Simulation summary

## LBGO (P3$_1$, trigonal)
DFT (r2SCAN) results
density: 5.14 g/cm³
energy above competing phases: 3 meV/atom
cohesive energy: 6.27 eV/atom

## Fe$_3$Ni$_4$ (107) (I4/mmm, tetragonal)
DFT (r2SCAN) results
work function: 4.91 eV

## Ca$_5$Si$_2$N$_6$ (C2/c, monoclinic)
hybrid DFT (HSE06) results
theoretical least direct gap: 3.60 eV

## Nb$_7$Ga$_{24}$Pb (P4/mmm, tetragonal)
DFT (r2SCAN) results
bulk modulus: 120 GPa

## HfTi3N (C2/m), (11-1) surface
DFT (r2SCAN) results
work function: 4.22 eV

## Rh$_6$Pd$_5$ (P-1, triclinic)
DFT (r2SCAN) results
elongation of the equilibrium shape: 1.052
flatness of the equilibrium shape: 1.07
mean surface energy of the equilibrium shape: 1.99 J/m²
formation energy of a 5 nm particle: 0.319 eV per atom
sphericity of the equilibrium shape: 0.93

## TlB$_{15}$As$_8$P$_8$ (001) (C2, monoclinic)
DFT (r2SCAN) results
remark: may be polar
surface energy: 1.23 J/m2

## (NSF$_3$)$_{15}$(PSF$_3$) (Cm, monoclinic)
HSE06+D3 results
density: 2.15 g/cm³
energy above competing phases: 545 meV/atom

## Rb3(SH)S (P21/c)
hybrid DFT (HSE06) results
theoretical band gap: 2.66 eV

## Y$_3$Cu$_3$Sb$_4$ (I-43d, cubic)
a fit to the RPA's screening (on r2SCAN's bands) results
inverse range of the screening: 1.31 Å⁻¹

## Sr$_7$Bi$_{16}$TiO$_{48}$ (C2/m, monoclinic)
hybrid DFT (HSE06) results
density: 7.15 g/cm³
energy above competing phases: 116 meV/atom

## Cu$_3$TaTe$_2$S$_2$ (Cmm2, orthorhombic)
HSE06+D3 results
theoretical band gap: 1.85 eV

## TaW$_4$Mo$_4$ (I4/mmm, tetragonal)
DFT (r2SCAN) results
remark: +2.94 eV on another face
adsorption energy of C less that of O by r2SCAN: 3.60 eV

## CZSiS (Pmn2$_1$, orthorhombic)
r2SCAN+rVV10 results
density: 4.09 g/cm³
energy above competing phases: -16 meV/atom
cohesive energy: 4.06 eV/atom
measured: density 3.964 g/cm³ (orthorhombic, calculated from X-ray cell)

## Al2CO (R-3m), interstitial Fe
r2SCAN, against HSE06's band edges results
defect's donor level, below the conduction-band bottom: 1.29 eV
defect's deepest level, from the nearer band edge: 0.47 eV

## Y$_3$Cu$_{11}$ (031) (Immm, orthorhombic)
DFT (r2SCAN) results
work function: 3.56 eV

## Ag2GaTe3 (Cc), neutral Te vacancy, Te-rich
r2SCAN+rVV10 results
defect formation energy: 1.50 eV

## TiW$_3$ (Fm-3m, cubic)
DFT (r2SCAN) results
energy of formation: -0.04 eV/atom

## HfNb5C4 (C2/m), compare: mixture
DFT-PBEsol results
band gap in PBEsol: 0.00 eV

## Sc3ZrN4 (Cmmm), temperature: 1800, phases: crystal
DFT (r2SCAN) results
volume of the crystal at 1800 K, by ab initio dynamics: 12.18 Å³ per atom

## sodium tellurate(VI) (Pbcn, orthorhombic)
DFT (r2SCAN) results
volume: 13.0 Å³/atom
measured: volume 13.22 Å³/atom (diffraction)

## Ca$_2$Mn$_3$O$_8$ (R-3m, rhombohedral)
DFT (r2SCAN) results
bulk modulus: 145 GPa
measured: Ca2Mn3O8 (monoclinic layered, C2/m): bulk modulus 130 GPa (120 K, high-pressure neutron powder diffraction)

## ZnWN$_2$ (P6$_3$/mmc, hexagonal)
hybrid DFT (HSE06) results
theoretical least direct gap: 2.39 eV
theoretical band gap with spin-orbit coupling: 0.95 eV

## TaPdPt$_2$ (Pmmn, orthorhombic)
DFT (r2SCAN) results
net moment: 0.00 μB/atom